First-principles data

According to r2SCAN+rVV10, CrNiPt2 [P4/mmm, no. 123] has a density of states within about 0.4 eV of the Fermi level of 0.923 states/eV per atom, a spin polarisation near the Fermi level of 26.51 % and a largest spin moment on one atom of 3.037 μB. According to HSE06, a substitutional silicon impurity at the gallium site (Si_Ga) in Ca2GaIrO6 [C2/m, no. 12] (1 of 4 replaced) has a density of states within about 0.4 eV of the Fermi level of 0.055 states/eV per atom, a spin polarisation near the Fermi level of -99.27 %, a net spin moment of the cell of 7 μB and a largest spin moment on one atom of 1.016 μB. At the PBEsol level, FeMoV2 [Pmma, no. 51] shows a density of states within about 0.4 eV of the Fermi level of 0.894 states/eV per atom, a spin polarisation near the Fermi level of 13.24 %, a shear modulus (Hill average) of 97.39 GPa, a Young's modulus (Hill average) of 257.3 GPa, a highest zone-centre vibration of the computed cell of 316.6 cm⁻¹ and a largest spin moment on one atom of 0.554 μB. At the HSEsol level, a neutral missing sulfur atom (v_S) (next to 6 Sc) in C2HfS2Sc3 [P3m1, no. 156] (calculated in a cell of 32 atoms) shows a density of states within about 0.4 eV of the Fermi level of 0.259 states/eV per atom. According to HSE06, a substitutional copper impurity at the palladium site (Cu_Pd) (next to 6 Au and 6 Pd) in Au6Pd5 [C2/m, no. 12] (1 of 15 replaced) has a density of states within about 0.4 eV of the Fermi level of 0.356 states/eV per atom. At the r2SCAN+D3(BJ)-ATM+SOC level, Ag4AlCu4 [Cm, no. 8] shows a density of states within about 0.4 eV of the Fermi level of 0.295 states/eV per atom. According to PBEsol, Sc4Ag2HgAl [C2/m] has a density of states within about 0.4 eV of the Fermi level of 0.910 states/eV per atom. According to TPSS, L10 NiPt [P4/mmm, no. 123] has a density of states within about 0.4 eV of the Fermi level of 1.370 states/eV per atom, a spin polarisation near the Fermi level of -35.93 % and a largest spin moment on one atom of 0.717 μB. In experiments on Ni0.5Pt0.5 (alloy, Fm-3m), the ordered moment is 0.28 μB (for Ni, magnetic diffuse neutron scattering). At the HSE06 level, neutral carbon at an interstitial site (C_i) in AsSTh [P4/nmm, no. 129] (calculated in a cell of 24 atoms) shows a density of states within about 0.4 eV of the Fermi level of 0.207 states/eV per atom. According to TM, a substitutional rhenium impurity at the tungsten site (Re_W) (site 1 of 2) in Si10TaW4 [I4/mmm, no. 139] (Re doping level: 12.5%) has a density of states within about 0.4 eV of the Fermi level of 0.170 states/eV per atom. At the r2SCAN+rVV10+SOC level, a neutral Zr interstitial in Zr4ZnGa [I422] (24-atom cell) shows a density of states within about 0.4 eV of the Fermi level of 0.797 states/eV per atom. According to PBEsol, a neutral missing ruthenium atom (v_Ru) in LaRu2Si2Sr [P4mm, no. 99] (calculated in a cell of 24 atoms) has a density of states within about 0.4 eV of the Fermi level of 0.668 states/eV per atom.